DFT results

DFT-LDA run on AlInN5Sc3(110) surface [I4mm, no. 107], 4.4 Å thick film finished: surface energy σ = 1.26 J/m2
DFT (PBE) run on AsIn2N [P3m1, no. 156] finished: DOS within ~0.2 eV of EF = 0.199 states/eV per atom
DFT (PBEsol) run on CsNa3O2(100) surface [C2/m, no. 12], 20.1 Å thick film finished: VBM depth below vacuum = 2.84 eV
PBE+D3(BJ) run on AsHg2I [R3m, no. 160], isolated sheet, 3L finished: cleaving energy = 0.32 J/m2
PET-OMat-S (machine-learned potential) run on Hf2SSeTe4Zr [Cm, no. 8] (remark: doubtful: it includes the strain energy of another functional's geometry) finished: enthalpy of mixing ΔH_mix from the Cm end members Hf2ZrSSe5 and Hf2ZrSTe5 = -1.390 meV atom⁻¹
PBE+D3(BJ) run on WTeS [C2/m], sheet, 1 layer finished: electron affinity χ = 3.42 eV
r2SCAN+D4 run on CaCdH4O4 [P2/m, no. 10] (remark: doubtful: it includes the strain energy of another functional's geometry) finished: formation energy from the elements = -1.62 eV atom⁻¹
AM05 run on K2MoO6Ru [P4/mmm, no. 123], neutral hydrogen interstitial, 30-atom supercell, referenced to the pure elements (remark: doubtful: it includes the strain energy of another functional's geometry) finished: formation enthalpy = -0.27 eV
PBEsol+D3(BJ) run on GaTeCl [Pnnm], sheet, 3 layers finished: calculated Eg = 2.19 eV
PET-OMAD-S (machine-learned potential) run on mercury(II) oxide [P3221, no. 154], neutral vacant oxygen site, 24-atom supercell at -0.75% equibiaxial strain parallel to (0001), Hg-rich growth conditions (remark: doubtful: it includes the strain energy of another functional's geometry) finished: formation enthalpy = 0.58 eV
DFT (PBEsol) run on tetragonal potassium hydrogen difluoride finished: formation energy from the elements = -2.33 eV atom⁻¹ [expt.: formation enthalpy = -927.8 kJ/mol, or -2.404 eV/atom (298.15 K, evaluated thermochemical table)]
r2SCAN meta-GGA run on HfVO4 [I41md], (110) surface, 9.5 Å film finished: highest spin magnetic moment among all atomic sites = 1.551 μ_B
PET-MAD-S 1.6+D3(BJ) (machine-learned potential) run on Al3BN4 [Cm, no. 8] finished: V/N = 9.2 Å³/atom
PET-OMat-S+D3(BJ) (machine-learned potential) run on brookite (titania), (010) face, 4.6 Å thick film finished: surface energy σ = 0.99 J/m2 [expt.: TiO2 (brookite, Pbca): mean surface energy = 1 J/m² (calorimetry)]
DFT (PBEsol) run on CaSeO4 [I41/a], neutral Se vacancy, 24-atom cell, from the pure elements finished: formation enthalpy = 6.29 eV
PBEsol+D3(BJ) run on indium monosulfide [P63/mmc, no. 194], isolated sheet, 1-layer-thick film (remark: doubtful: it includes the strain energy of another functional's geometry) finished: formation energy from the elements = -0.51 eV atom⁻¹
HSE06 hybrid DFT run on As2Ga2InSb(11-20) surface [P3m1, no. 156], 8.6 Å thick film finished: calculated Eg = 1.45 eV
PET-OMAD-S (machine-learned potential) run on epsilon-titanium dihydride(101) surface, 12.6 Å thick film finished: surface energy σ = 1.37 J/m2
DFT (PBEsol) run on Cd4SSe3 [R3m], Zn substituting for Cd (site 2 of 4), 1 in 16 finished: lattice parameter a = 4.236 angstrom, lattice parameter c = 41.63 angstrom, mean dopant-site bond length (CN = 4) = 2.427 angstrom, relative variation of the volume per atom = -1.426 %
DFT (PBE) run on bismuth antimonide(11-20) surface [R3m, no. 160], 11.1 Å thick film (remark: doubtful: it includes the strain energy of another functional's geometry) finished: surface energy σ = 0.36 J/m2
DFT (PBEsol) run on AlGa3O6 [Cm, no. 8] finished: calculated Eg = 2.63 eV [expt.: Al0.5Ga1.5O3 (alloy, monoclinic beta, C2/m): band gap = 5.15 eV (film, XPS energy loss onset)]
PBE+D3(BJ) run on GaInSeTe [P-6m2, no. 187], at a (0001) biaxial strain of -0.5%, indices referred to the ordered structure's axes finished: lattice parameter a = 4.024 angstrom, lattice parameter c = 16.74 angstrom
DFT (PBEsol) run on B3C6P2N [P1] finished: ρ_calc = 3.370 g/cm^3, average nearest-neighbour interatomic distance = 1.636 angstrom, lattice parameter a = 3.883 angstrom, lattice parameter b = 4.780 angstrom, lattice parameter c = 5.532 angstrom, mean N–neighbor distance (4 nearest neighbors) = 1.612 angstrom
HSEsol run on zinc-blende gallium(III) arsenide(110) surface, 16.1 Å thick film finished: calculated smallest direct gap = 1.626 eV [expt.: bulk GaAs (zincblende, F-43m): band gap = 1.4 eV]